Crystal & Symmetry & Functional & Result & experiment \\
\hline
monticellite (CaMgSiO4) & Pnma & LDA & c33 242 GPa; c44 65.9 GPa; c66 51.9 GPa & - \\
monoclinic OsO4 & C2/c & PBE+D3 & volume 16.7 Å³/atom & OsO4 (C2): volume = 16.43 Å³/atom (diffraction) \\
tetragonal ZrAu2 & I4/mmm & r²SCAN+D4 & ΔEf -0.63 eV per atom & - \\
bixbyite In2O3 & - & BLYP & B0 131 GPa & bulk modulus = 184 GPa (powder, synchrotron XRD in diamond anvil cell at room temperature) \\
monoclinic TaCl3 & C2/m & PET-OMat (a learned potential that was trained on PBE), at its own relaxed structure and not DFT's & volume 26.7 Å³/atom & TaCl3 (Fd-3m): volume = 41.17 Å³/atom (diffraction) \\
A15 Nb3Sn & - & rev-vdW-DF2 & c33 228 GPa; c44 27.5 GPa; c66 27.5 GPa & C44 = 39.6 GPa (single crystal, 300 K, 24.5 at.% Sn, ultrasonic) \\
calcite-type GaBO3 & R-3c & r²SCAN+D4 & volume 8.5 Å³/atom & volume = 8.53 Å³/atom (100 K, diffraction) \\
beta-pyrochlore RbOs2O6 & - & r2SCAN & volume 14.4 Å³/atom & volume = 14.37 Å³/atom (300 K, diffraction) \\